Simulation summary

hexagonal Sb2Te in P-3m1, No. 164, scandium dopant on an antimony site (site 1 of 3), sublattice concentration 1/24 / r2SCAN+D3(BJ)-ATM (remark: doubtful) / N(E) within ~0.4 eV of EF 0.236 states/eV per atom
trigonal Ba3MgFe2O9 in P-3m1, No. 164, neutral missing barium atom (site 2 of 2), 30-atom host supercell / DFT (PBEsol) (remark: doubtful: the moment doesn't fit the electron count, so bands are partly filled on this k-mesh) / M_tot per cell 0.814 μ_B / maximum local spin moment 2.094 μ_B
tetragonal Sc5Ni2Bi in I4/mcm, No. 140, neutral missing nickel atom, 32-atom cell, μi = μi(pure element) / HSE06 hybrid DFT (remark: doubtful: it includes the strain energy of another functional's geometry) / formation energy E_f 1.76 eV
rhombohedral YInSe2(11-20) surface in R3m, No. 160, thickness t = 8.1 Å / HSE06 hybrid DFT / computed direct gap Eg,dir 2.137 eV
orthorhombic MnAu5Zn2 in Pbam, No. 55 / DFT (PBEsol) / N(E) within ~0.4 eV of EF 0.414 states/eV per atom / spin polarization ratio near the Fermi energy -20.83 % / maximum local spin moment 3.806 μ_B
tetragonal LaRhPdGa2 in P4/nmm, No. 129, neutral missing rhodium atom, 30-atom host supercell / HSE06 hybrid DFT / N(E) within ~0.4 eV of EF 0.433 states/eV per atom
monoclinic CsKO in C2/m, No. 12 / DFT (PBEsol) / computed band gap 0.71 eV
monoclinic ordered Cd0.5Hg0.5Te in P21/c, No. 14, neutral mercury antisite on the cadmium site, 32-atom host supercell / DSH / computed largest Eg near the Fermi energy 1.400 eV / computed electronic gap between occupied and empty levels 1.400 eV
tetragonal FeCo2Ni2 in I4mm, No. 107, gold dopant on a cobalt site (next to 8 Co and 4 Fe), sublattice concentration 1/18 / MACE-MPA-0 (machine-learned potential) / energy of substitution 0.76 eV
orthorhombic ordered Zr0.5Ti2.5O4 in Cmmm, No. 65 / r2SCAN meta-GGA / volume 10.4 A^3/atom
Hf3RhCo2Al3, (10-10)-oriented slab, approximately 12 Å thick, indexed in the ordered unit cell, with Nb on the outermost Hf sites / HISS / N(E) within ~0.2 eV of EF 0.419 states/eV per atom
orthorhombic Zn3In in Cmcm, No. 63 / v2-sregTM / N(E) within ~0.2 eV of EF 0.278 states/eV per atom
KCuHfS3 in Cmcm, neutral Cu-on-Hf antisite, 36-atom cell / r2SCAN meta-GGA (remark: doubtful: the moment doesn't fit the electron count, so bands are partly filled on this k-mesh) / computed largest Eg near the Fermi energy 0.740 eV / computed electronic gap between occupied and empty levels 0.000 eV [experiment: KCuHfS3 (Cmcm): optical gap = 1.7 eV (roughly, at an unstated temperature, by diffuse reflectance, on a powder)]
Li4Sr3Ge2N6 in C2/m, C substituting for N (5-fold site), 1 in 18 / HSE06 hybrid DFT / cell parameter a 6.152 Å / lattice parameter b 9.995 Å / unit-cell parameter c 6.309 Å / mean dopant-site bond length (CN = 2) 2.026 Å / relative variation of the volume per atom 0.720 %
tetragonal Hf2Rh2Au(100) surface in P4/mbm, No. 127, thickness t = 11.0 Å / optB86b-vdW (remark: doubtful: it includes the strain energy of another functional's geometry) / surface energy σ 2.03 J/m2
monoclinic Ca3Zn2Si4(010) surface in C2/m, No. 12, thickness t = 8.2 Å / HSE12s / computed band gap 0.00 eV